Calculated properties

crystal & space group & case & method & remark & result & lab value \\
\hline
Na2SeO4 & Fddd & +2.4% uniaxial strain along [001] & PBE & - & longest center-to-vertex distance in the O coordination polyhedron 1.677 Å; mean lateral strain ε$_{lat}$ -0.538 % & - \\
MnO$_3$Ru & R3c & (0001) biaxial strain, ε = -1% & PBE & - & calculated bandgap energy 0.00 eV & - \\
FeNaO$_2$ & C2/m & - & SCAN & - & calculated bandgap energy 0.94 eV & - \\
Br$_3$Ru & P6$_3$/mcm & (0001) biaxial strain, ε = +2.4% & PBE+D3(BJ) & - & cell volume per atom 27.1 Å³ per atom & unstrained Br3Ru (P63/mcm): volume 26.69 Å³/atom (293 K, diffraction) \\
Ni$_2$PdPt & C2/m & (001) biaxial strain, ε = -2% & WC & - & magnetic moment per atom 0.50 μB per atom & - \\
MgPbSSe & R3m & at p = 4 GPa & r2SCAN+rVV10 & - & cell volume per atom 25.1 Å³ per atom & - \\
Fe2Co4PbSi & R-3m & -1% biaxial strain in the (0001) plane & PBE & - & out-of-plane strain ε$_⊥$ for the (0001) orientation 1.395 % & - \\
ScCu2GaO4 & P-3m1 & - & PBE & - & minimum optical phonon frequency ω$_{min}$ at the Γ point (imaginary modes negative) 52.39 cm-1 & - \\
Ag$_4$ClI$_3$ & P3m1 & uniaxial strain ∥ [11-20]: -1% & PET-MAD-S 1.6+D3(BJ) (machine-learned potential) & - & energy relative to the unstrained structure 0.172 meV atom⁻¹; longitudinal stress in uniaxial tension (+) or compression (−) -0.181 GPa & - \\
HfS$_8$Zr$_3$ & C222 & - & HSE06@PBE & - & calculated lowest direct band-gap energy E$_{dir}$ 1.415 eV & - \\
CaFe$_2$O$_8$Sb$_2$Sr$_2$ & I4/mmm & - & HSE06 & - & largest local spin magnetic moment μ$_{spin}$ 3.406 μB & - \\
beta-MgPd$_3$ & Pm-3m & - & PBE & - & cell volume per atom 15.6 Å³ per atom & - \\
AlGaInSb$_3$ & P3m1 & - & BLYP & - & formation enthalpy -0.28 eV/atom & - \\
spinel Mg$_2$O$_4$V & - & alternating spin-up and spin-down (001) planes & PBEsol & - & cell volume per atom 10.4 Å³ per atom & - \\
Ag3Cl2F & I4/mmm & - & PBE+D3(BJ) & - & calculated bandgap energy 0.63 eV & - \\
TaPtS4 & C2/m & - & rev-vdW-DF2 & - & calculated bandgap energy 0.00 eV & - \\
ThNi2 & P6/mmm & on the lattice of ThCu2 & r²SCAN & without LO-TO splitting & maximum zone-center phonon frequency (no LO-TO splitting) 139 cm-1 & - \\
MnO$_6$Pb$_2$Ti & P4/mmm & - & SevenNet-l3i5 (machine-learned potential) & - & incompressibility 155 GPa & - \\
Al$_2$As$_5$Ga$_2$In & I-4m2 & - & PBE+D3(BJ) & - & hole effective mass (harmonic mean over directions) 0.124 mₑ & - \\
AlMn$_2$P$_2$ & Cmmm & - & r²SCAN & - & magnetic moment per atom 1.04 μB per atom & - \\
GeSSe & P3m1 & - & PBE+D3(BJ) & without LO-TO splitting & maximum zone-center phonon frequency (no LO-TO splitting) 349 cm-1 & - \\
Sr3CoPtO6 & Cc & - & r²SCAN & - & calculated E$_g$ sampled on the k-grid (possibly larger than the full-zone gap, set to 0 when less than 0.1 eV) 1.81 eV & - \\
GeN$_8$Si$_5$ & Pm & uniaxially strained by +1.6% along [100], zero transverse strain & PBE & - & longitudinal stress in uniaxial tension (+) or compression (−) 5.765 GPa & - \\
Ta3SnS8 & - & sheet & r²SCAN & doubtful & average DOS within approximately ±0.2 eV of the Fermi level 0.451 states/eV per atom & - \\
cubic O$_6$Pb$_2$ScTa & - & - & PW91 & - & formation enthalpy -2.46 eV/atom & - \\
HfTiO4 & P-4m2 & on the lattice of HfSnO4 & GW (G0W0@PBE) & - & calculated lowest direct band-gap energy E$_{dir}$ 3.807 eV & - \\
CuPt & C2 & - & PET-OMat-S (machine-learned potential) & - & ΔE relative to the R-3m configuration 60.09 meV atom⁻¹ & - \\
epsilon-FeSi & - & uniaxial strain ∥ [001]: -2% & PBE & - & minimum optical phonon frequency ω$_{min}$ at the Γ point (imaginary modes negative) 206.8 cm-1 & - \\
Al$_7$Co$_3$Ti$_6$ & Pmm2 & - & r²SCAN & - & magnetic moment per atom 0.42 μB per atom & - \\
AlGa$_3$O$_6$ & Cm & - & HSEsol & - & calculated bandgap energy 4.22 eV & Al0.5Ga1.5O3 (alloy, monoclinic beta, C2/m): band gap 5.15 eV (film, XPS energy loss onset) \\
Hf$_2$N$_7$Ti$_5$ & C2/m & C2/m-type order, 43% pairs of dissimilar atoms & LDA (VWN) & - & calculated bandgap energy 0.00 eV & - \\
SnPbZr2O6 & Pmm2 & - & LDA & - & cell volume per atom 13.9 Å³ per atom & - \\